According to vdW-DF-cx, Rh2VSn (I4/mmm) has a total magnetic moment per atom of 0.3 Bohr magnetons per atom.

At the revPBE+D3 level, MgCu2-type YFe2 shows a total magnetic moment per atom of 1.0 Bohr magnetons per atom. In the lab, YFe2 (Fd-3m) shows a saturation moment per atom of 0.9333 μB.